DFT-PBEsol gives IrAl3 [P-6m2] a D<sub>calc</sub> of 7.469 g/cm3, a nearest-neighbor distance averaged over all atoms of 2.622 Å, a cell length a of 2.887 Å, a lattice constant c of 8.414 Å and a minimum nearest-neighbour distance for Ir of 2.558 Å. SevenNet-l3i5 (machine-learned potential) gives SrHfP<sub>2</sub> [R-3m] (at 1.5 GPa) a lowest zone-centre optic mode frequency (negative when imaginary) of 82.81 1/cm. DFT-PBE predicts that YSc<sub>4</sub>GaN<sub>6</sub> [C2] (on the lattice of YSc4InN6) (remark: doubtful) has a m<sub>e</sub>* of 0.31 mₑ. vdW-DF predicts that BaTeSe [Fmmm] (+1% biaxial strain in the (010) plane) has a volume per atom of 39 Å³/atom. DFT-PBEsol gives GaY<sub>2</sub>N<sub>3</sub> [P3m1] (remark: without LO-TO splitting) a maximum zone-center phonon frequency (no LO-TO splitting) of 650 1/cm. LAK predicts that Hf<sub>3</sub>VCN<sub>3</sub> [Amm2] (+4.5% shear strain between [010] and [001]) has a density of states within about 0.2 eV of the Fermi energy of 0.278 states/eV per atom, a spin polarisation of the electronic states near the Fermi level of 19.40 % and a maximum local spin moment of 1.920 μB. r2SCAN+rVV10 gives B1 PbTe a volume per atom of 34 Å³/atom. When it is measured, the volume is 33.36 Å³/atom (120 K, diffraction). HSE06@PBE predicts that Y<sub>2</sub>O<sub>3</sub> [P-42<sub>1</sub>c] (+2.4% biaxial strain in the (110) plane, other dimensions held) has a theoretical band gap E<sub>g</sub> of 4.8 eV. In experiments on unstrained Y2O3 (Ia-3), the optical gap is 5.61 eV (polycrystal, Tauc analysis of the UV absorption edge). WC gives BaF<sub>2</sub> [Fm-3m] (on the lattice of SrF2) a lowest zone-centre optic mode frequency (negative when imaginary) of 290.9 1/cm. DFT-PBEsol gives SiO<sub>2</sub> [C2/c] (remark: doubtful) a hole effective mass (harmonic mean over directions) of 3.109 mₑ. DFT (LDA) gives VSSe [P3m1] (remark: doubtful) a density of states within about 0.2 eV of the Fermi energy of 0.760 states/eV per atom and a maximum local spin moment of 0.006 μB. MACE-MPA-0 (machine-learned potential) gives zinc-blende SiGe [F-43m] (+1% biaxial strain in the (001) plane, other dimensions held) a total energy per atom referenced to zero strain of 2.248 meV atom⁻¹ and a mean biaxial stress (tension positive) of 1.621 GPa.